Simulation summary

TaW2Ti [Pm]
functional: EAM (force field)
volume: 16.8 Å³/atom

W5Ag [Cmmm], -2% (001) biaxial strain
functional: r2SCAN+D3(BJ)+SOC
volume: 15.6 Å³/atom

CdSnSe [P3m1]
functional: r2SCAN+SOC
volume: 25.8 Å³/atom

CaMnSi2O6 [R-3], -1% uniaxial strain along [11-20]
functional: SevenNet-l3i5 (machine-learned potential)
volume: 13.2 Å³/atom
observed: unstrained CaMnSi2O6 (C2/c): volume 11.48 Å³/atom (diffraction)